First-principles data

1. indium(III) phosphide (P6<sub>3</sub>/mmc, #194): GFN1-xTB (tight binding) Hill shear modulus 41.42 GPa, E<sub>VRH</sub> 108.0 GPa, relative energy vs. the sphalerite-type polymorph 108.2 meV atom⁻¹, Poisson's ratio ν<sub>H</sub> in the Hill approximation 0.304, longitudinal sound velocity v<sub>l</sub> (polycrystalline) 4.999 km/s, v<sub>t</sub> (polycrystal) 2.654 km/s [observed: InP (F-43m): shear modulus 34 GPa, Young's modulus 86 GPa, Poisson's ratio 0.36, longitudinal speed of sound 5.13 km/s, transverse speed of sound 3.1 km/s]
2. NbTa<sub>4</sub>C<sub>5</sub> (R-3m, #166): SevenNet-0 (machine-learned potential) Hill shear modulus 129.0 GPa, E<sub>VRH</sub> 339.7 GPa, c<sub>11</sub> 471.3 GPa, c<sub>12</sub> 206.6 GPa, c<sub>13</sub> 249.4 GPa, c<sub>33</sub> 426.0 GPa
3. Ga<sub>3</sub>BP<sub>3</sub>Sb (P3m1, #156): PET-OMat-S (machine-learned potential) Hill shear modulus 35.34 GPa, E<sub>VRH</sub> 91.41 GPa, c<sub>11</sub> 112.4 GPa, c<sub>12</sub> 45.15 GPa, c<sub>13</sub> 46.52 GPa, c<sub>33</sub> 175.4 GPa
4. ordered Ba0.5Sr0.5Mg2P2 (P-3m1, no. 164): PET-MAD-S 1.6 (machine-learned potential) Hill shear modulus 42.17 GPa, E<sub>VRH</sub> 99.70 GPa, c<sub>11</sub> 106.1 GPa, c<sub>12</sub> 26.61 GPa, c<sub>13</sub> 25.45 GPa, c<sub>33</sub> 103.1 GPa
5. ordered AlIn0.5Ga0.5O3 (P-3m1, no. 164): MACE-MPA-0 (machine-learned potential) Hill shear modulus 89.24 GPa, E<sub>VRH</sub> 231.1 GPa, c<sub>11</sub> 288.9 GPa, c<sub>12</sub> 158.5 GPa, c<sub>13</sub> 119.0 GPa, c<sub>33</sub> 318.4 GPa
6. ruthenium sesquioxide (R-3c, #167): PET-OMat-S (machine-learned potential) Hill shear modulus 54.23 GPa, E<sub>VRH</sub> 150.3 GPa, c<sub>11</sub> 276.4 GPa, c<sub>12</sub> 220.8 GPa, c<sub>13</sub> 193.7 GPa, c<sub>33</sub> 227.6 GPa
7. InScYN<sub>3</sub> (P-3m1, #164), P-3m1 order with 33% unlike pairs: PET-OMAD-S (machine-learned potential) Hill shear modulus 100.3 GPa, E<sub>VRH</sub> 252.5 GPa, highest Gamma-point phonon wavenumber of the calculated cell 602.1 cm^-1, total-energy difference E − E(ordered P3m1) 0.149 meV atom⁻¹
8. trigonal Te (P3121): PBE+D3(BJ) (remark: doubtful) Hill shear modulus 24.52 GPa, E<sub>VRH</sub> 60.29 GPa, c<sub>11</sub> 55.97 GPa, c<sub>12</sub> 12.21 GPa, c<sub>13</sub> 33.94 GPa, c<sub>33</sub> 89.10 GPa [observed: shear modulus 16.7 GPa (polycrystal, 298 K), Young's modulus 41.369 GPa, C11 32.8 GPa (trigonal, adiabatic), C12 9 GPa (single crystal, 293 K, ultrasonic), C13 24.9 GPa (trigonal, single crystal, constant electric field), C33 72.2 GPa (single crystal, 295 K, sound velocity)]
9. NiCo<sub>8</sub>Mo<sub>2</sub>Ta (Pmm2, #25): MACE-MPA-0 (machine-learned potential) Hill shear modulus 122.9 GPa, E<sub>VRH</sub> 313.1 GPa, Poisson's ratio ν<sub>H</sub> in the Hill approximation 0.274, longitudinal sound velocity v<sub>l</sub> (polycrystalline) 6.104 km/s, v<sub>t</sub> (polycrystal) 3.405 km/s, Θ<sub>D</sub> (elastic) 495.9 K
10. SnGeSi2O8 (P2/m): SevenNet-0 (machine-learned potential) Hill shear modulus 128.2 GPa, E<sub>VRH</sub> 327.0 GPa, highest Gamma-point phonon wavenumber of the calculated cell 892.6 cm^-1, total-energy difference E − E(ordered Pmmm) -21.53 meV atom⁻¹
11. BiVC2 (R3m): PET-OMat-S+D3(BJ) (machine-learned potential) (remark: doubtful: the cell is unstable against strain in DFT) Hill shear modulus 49.80 GPa, E<sub>VRH</sub> 129.3 GPa, c<sub>11</sub> 215.3 GPa, c<sub>12</sub> 104.0 GPa, c<sub>13</sub> 47.51 GPa, c<sub>33</sub> 159.7 GPa
12. ZnMgO<sub>2</sub> (P3m1, #156): GGA-PBEsol Hill shear modulus 43.09 GPa, E<sub>VRH</sub> 116.5 GPa, c<sub>11</sub> 198.0 GPa, c<sub>12</sub> 112.1 GPa, c<sub>13</sub> 98.28 GPa
13. GaAlSc<sub>3</sub>N<sub>5</sub> (Cm, #8): PET-OMat-S (machine-learned potential) Hill shear modulus 106.8 GPa, E<sub>VRH</sub> 269.9 GPa, Poisson's ratio ν<sub>H</sub> in the Hill approximation 0.263, longitudinal sound velocity v<sub>l</sub> (polycrystalline) 8.410 km/s, v<sub>t</sub> (polycrystal) 4.768 km/s, Θ<sub>D</sub> (elastic) 717.3 K
14. wurtzite AlN (P63mc), at 10 GPa: LAK Hill shear modulus 140.7 GPa, E<sub>VRH</sub> 354.4 GPa, c<sub>11</sub> 459.2 GPa, c<sub>12</sub> 171.6 GPa, c<sub>13</sub> 133.4 GPa [observed: AlN (P63mc) at ambient pressure: shear modulus 126 GPa (ceramic, hot-pressed), Young's modulus 310 GPa (ceramic, 99.8% purity), C12 140 GPa, C13 100 GPa; AlN (wurtzite, P63mc) at ambient pressure: C11 410 GPa (300 K)]
15. gamma′-Co<sub>3</sub>Nb: MACE-MPA-0 (machine-learned potential) Hill shear modulus 107.3 GPa, E<sub>VRH</sub> 279.4 GPa, c<sub>11</sub> 335.4 GPa, c<sub>12</sub> 185.3 GPa, c<sub>44</sub> 136.3 GPa, Poisson's ratio ν<sub>H</sub> in the Hill approximation 0.302
16. AlGaScInS<sub>6</sub> (R3, #146): SevenNet-0 (machine-learned potential) Hill shear modulus 25.40 GPa, E<sub>VRH</sub> 68.69 GPa, c<sub>11</sub> 120.4 GPa, c<sub>12</sub> 67.75 GPa, c<sub>13</sub> 52.39 GPa, c<sub>33</sub> 114.0 GPa
17. Cu<sub>3</sub>NaS<sub>2</sub> (C2/m, #12): GGA-PBEsol Hill shear modulus 17.42 GPa, E<sub>VRH</sub> 47.04 GPa, Poisson's ratio ν<sub>H</sub> in the Hill approximation 0.350, longitudinal sound velocity v<sub>l</sub> (polycrystalline) 3.954 km/s, v<sub>t</sub> (polycrystal) 1.898 km/s
18. GaB<sub>3</sub>P<sub>4</sub> (P-43m, #215): GGA-PBEsol Hill shear modulus 112.4 GPa, E<sub>VRH</sub> 265.7 GPa, c<sub>11</sub> 260.5 GPa, c<sub>12</sub> 78.56 GPa, c<sub>44</sub> 129.5 GPa
19. w-indium(III) nitride: r2SCAN meta-GGA Hill shear modulus 56.34 GPa, E<sub>VRH</sub> 149.0 GPa, c<sub>11</sub> 223.0 GPa, c<sub>12</sub> 110.8 GPa, c<sub>13</sub> 91.43 GPa, c<sub>33</sub> 227.4 GPa [observed: C12 104 GPa (298 K); InN (P63mc): C11 225 GPa (film, grazing-incidence inelastic x-ray scattering), C13 108 GPa (film, grazing-incidence inelastic x-ray scattering), C33 265 GPa (film, grazing-incidence inelastic x-ray scattering)]
20. HfZrTa2W2 (Pmma): PET-OMAD-S (machine-learned potential) Hill shear modulus 47.35 GPa, E<sub>VRH</sub> 130.2 GPa
21. Al<sub>3</sub>Ga<sub>2</sub>Sb<sub>2</sub>As<sub>3</sub> (R3m, #160): PET-MAD-S 1.6 (machine-learned potential) Hill shear modulus 34.92 GPa, E<sub>VRH</sub> 87.60 GPa, c<sub>11</sub> 110.2 GPa, c<sub>12</sub> 36.51 GPa, c<sub>13</sub> 29.57 GPa, c<sub>33</sub> 123.4 GPa
22. Zr<sub>2</sub>SiN<sub>3</sub> (P-3m1, #164): GGA-PBEsol Hill shear modulus 126.9 GPa, E<sub>VRH</sub> 324.2 GPa, c<sub>11</sub> 369.4 GPa, c<sub>12</sub> 152.9 GPa, c<sub>13</sub> 180.9 GPa, c<sub>33</sub> 434.0 GPa
23. Ta<sub>2</sub>TiCN<sub>2</sub> (P-6m2, #187): PET-OMat-S (machine-learned potential) Hill shear modulus 173.3 GPa, E<sub>VRH</sub> 431.9 GPa, c<sub>11</sub> 518.3 GPa, c<sub>12</sub> 144.2 GPa, c<sub>13</sub> 136.7 GPa, c<sub>33</sub> 698.4 GPa
24. GaInP<sub>2</sub> (P-4m2, #115), on the lattice of InGaAs2: DFT-LDA Hill shear modulus 38.52 GPa, E<sub>VRH</sub> 90.13 GPa, c<sub>11</sub> 101.2 GPa, c<sub>12</sub> 7.32 GPa, c<sub>13</sub> 26.82 GPa
25. V<sub>6</sub>CN<sub>5</sub> (P2/m, #10): PET-MAD-S 1.6 (machine-learned potential) Hill shear modulus 123.7 GPa, E<sub>VRH</sub> 322.8 GPa, Poisson's ratio ν<sub>H</sub> in the Hill approximation 0.305, longitudinal sound velocity v<sub>l</sub> (polycrystalline) 8.448 km/s, v<sub>t</sub> (polycrystal) 4.473 km/s, Θ<sub>D</sub> (elastic) 724.2 K
26. TaLi<sub>2</sub>SbO<sub>6</sub> (R3, #146): PET-OMat-S (machine-learned potential) Hill shear modulus 106.8 GPa, E<sub>VRH</sub> 255.8 GPa, c<sub>11</sub> 258.4 GPa, c<sub>12</sub> 45.80 GPa, c<sub>13</sub> 96.58 GPa, c<sub>33</sub> 285.8 GPa
27. MoNb<sub>2</sub>Si<sub>6</sub> (Immm, #71): PET-OMat-S (machine-learned potential) Hill shear modulus 131.3 GPa, E<sub>VRH</sub> 315.0 GPa, Poisson's ratio ν<sub>H</sub> in the Hill approximation 0.199, longitudinal sound velocity v<sub>l</sub> (polycrystalline) 7.793 km/s, v<sub>t</sub> (polycrystal) 4.776 km/s, Θ<sub>D</sub> (elastic) 644.8 K
28. YGaN2 (P3m1): DFT-LDA Hill shear modulus 37.90 GPa, E<sub>VRH</sub> 104.1 GPa, c<sub>11</sub> 197.8 GPa, c<sub>12</sub> 95.50 GPa, c<sub>13</sub> 114.4 GPa
29. AsSbSeTe<sub>2</sub> (P2<sub>1</sub>/m, #11): PET-OMAD-S+D3(BJ) (machine-learned potential) Hill shear modulus 21.85 GPa, E<sub>VRH</sub> 57.46 GPa, Poisson's ratio ν<sub>H</sub> in the Hill approximation 0.315, longitudinal sound velocity v<sub>l</sub> (polycrystalline) 3.453 km/s, v<sub>t</sub> (polycrystal) 1.796 km/s, Θ<sub>D</sub> (elastic) 201.9 K
30. ordered InTe0.25Se0.25S0.5 (P3m1, no. 156): PBE+D3(BJ) Hill shear modulus 14.87 GPa, E<sub>VRH</sub> 37.90 GPa, c<sub>11</sub> 62.82 GPa, c<sub>12</sub> 20.66 GPa, c<sub>13</sub> 14.44 GPa
31. VPrO<sub>2</sub>S (P4/mmm, #123): PET-OMat-S (machine-learned potential) Hill shear modulus 54.82 GPa, E<sub>VRH</sub> 143.8 GPa, c<sub>11</sub> 246.6 GPa, c<sub>12</sub> 140.7 GPa, c<sub>13</sub> 35.87 GPa, c<sub>33</sub> 241.9 GPa
32. AlGaO<sub>3</sub> (Pm-3m, #221), on the lattice of InAlO3: MACE-MPA-0 (machine-learned potential) Hill shear modulus 70.01 GPa, E<sub>VRH</sub> 180.7 GPa, c<sub>11</sub> 252.5 GPa, c<sub>12</sub> 89.55 GPa, c<sub>44</sub> 63.25 GPa, Poisson's ratio ν<sub>H</sub> in the Hill approximation 0.291